First-principles data

crystal	space group	case	theory	remark	result	experimental value
L10 NiFe	P4/mmm	-	PBEsol+DMFT	-	largest local d moment surviving at long times in the paramagnet 2.084 μB; highest instantaneous on-site magnetic moment of the d electrons 2.502 μB	-
(101)-oriented Cr5Al surface	P4/mmm	10.9-Å-thick slab	DFT (r2SCAN)	doubtful	surface energy γ 2.43 J m-2	-
(010)-oriented TiMn2Pt3 surface	Cmmm	11.8-Å-thick slab	DFT (LDA)	not the ground state; doubtful: it includes the strain energy of another functional's geometry	surface energy γ 2.70 J m-2	-
La2Pd4Al3Si	P-4m2	neutral Al-on-La antisite, 30-atom cell	r2SCAN+SOC	-	density of electronic states g(E) within roughly 0.4 eV on either side of the Fermi level 0.539 states/eV per atom	-
Ta2Nb4Si5	C2/c	point defect Nb_{Ta}[0], supercell of 44 atoms	optB88-vdW	-	density of electronic states g(E) within roughly 0.4 eV on either side of the Fermi level 0.517 states/eV per atom	-
AsNbO4	P-1	freestanding sheet, 2L	r2SCAN+D3(BJ)-ATM	-	cleavage energy E_cl 0.21 J m-2	-
HfTa2C2	Immm	(010) surface, 4.3 Å film	hybrid DFT (HSE06)	-	calculated E_gap 0.00 eV	-
(001)-oriented BaTiO3 surface	C2/m	12.1-Å-thick slab	optPBE-vdW	doubtful: it includes the strain energy of another functional's geometry	surface energy γ 0.76 J m-2	-
(110)-oriented TiPtCuAl surface	F-43m	4.3-Å-thick slab	DFT (PBEsol)	-	surface energy γ 1.87 J m-2	-
Sr2ZnGeN	P21/m	(010) surface, 5.6 Å film	optB88-vdW	-	density of electronic states g(E) within roughly 0.2 eV on either side of the Fermi level 0.318 states/eV per atom	-
TaMo3W4B4	Amm2	-	DFT (r2SCAN)	-	volume per atom 12.4 A^3/atom	-
(001)-oriented NaO4I surface	C2/c	11.7-Å-thick slab	hybrid DFT (HSE06)	-	electron affinity χ 5.55 eV	-
Nb2WMo	P4/mmm	(110) surface, 9.0 Å film	hybrid DFT (HSE06)	doubtful: it includes the strain energy of another functional's geometry	surface energy γ 2.94 J m-2	-
Rb2PdF3Br	Amm2	neutral Pd vacancy, 28-atom cell	r2SCAN+D3(BJ)-ATM	-	net spin magnetization integrated over the cell 2 μB; max. atomic spin moment m_s 0.522 μB	-
PdIn	Pm-3m	point defect Ti_{In}, doped with 12.5% titanium	PBEsol+DMFT	-	largest local d moment surviving at long times in the paramagnet 0.484 μB; highest instantaneous on-site magnetic moment of the d electrons 1.674 μB	-
Ta2Nb3Au	Cmmm	-	SevenNet-l3i5 (machine-learned potential)	-	heat of formation 0.00 eV/atom	-
FrK2H3	P-3m1	-	PET-MAD-S 1.6+D3(BJ) (machine-learned potential)	-	arithmetic mean of the Voigt and Reuss shear moduli 10.44 GPa; isotropic Young's modulus in the Voigt–Reuss–Hill (VRH) scheme 25.57 GPa; elastic stiffness c11 28.88 GPa; elastic stiffness c12 8.21 GPa; elastic stiffness c13 9.92 GPa; elastic stiffness c33 25.19 GPa	-
Ta2W2S3Se5	P3m1	-	r2SCAN+SOC	-	density of electronic states g(E) within roughly 0.4 eV on either side of the Fermi level 0.315 states/eV per atom	-
wolframite-type GaTaO4	-	point defect Ir_{Ta}, 1 in every 4 substituted	r2SCANh	-	calculated maximum bandgap in the neighbourhood of the Fermi energy 1.830 eV; calculated electronic gap between occupied and empty levels 0.998 eV; net spin magnetization integrated over the cell 2 μB; max. atomic spin moment m_s 0.970 μB	undoped GaTaO4 (P2/c): band gap 4.61 eV (powder, diffuse reflectance)
(0001)-oriented Mg6In8Ga surface	R-3	12.2-Å-thick slab	DFT (r2SCAN)	-	average nearest-neighbour interatomic distance 2.991 Å; geometric slab thickness excluding atomic radii 10.02 Å	-
corundum-type V2O3	-	point defect H_{O}, 1 in every 24 substituted	DFT (r2SCAN)	-	density of electronic states g(E) within roughly 0.4 eV on either side of the Fermi level 0.437 states/eV per atom; spin polarization near E_F 99.02 %; net spin magnetization integrated over the cell 33 μB; max. atomic spin moment m_s 1.762 μB	-
alpha-Fe	-	-	r2SCAN+rVV10	-	density of electronic states g(E) within roughly 0.4 eV on either side of the Fermi level 0.756 states/eV per atom; spin polarization near E_F -61.11 %; max. atomic spin moment m_s 2.775 μB	ordered moment 2.22 μB (bcc, for Fe, polarised neutron diffraction)
3R-GaSe	-	point defect Pt_{Ga} (site 1 of 2), 1 in every 14 substituted	DFT (PBEsol)	-	calculated electronic gap between occupied and empty levels 0.000 eV	-
(110)-oriented La2BiTe surface	I41/amd	9.2-Å-thick slab	optPBE-vdW	-	vacuum work function 3.35 eV	-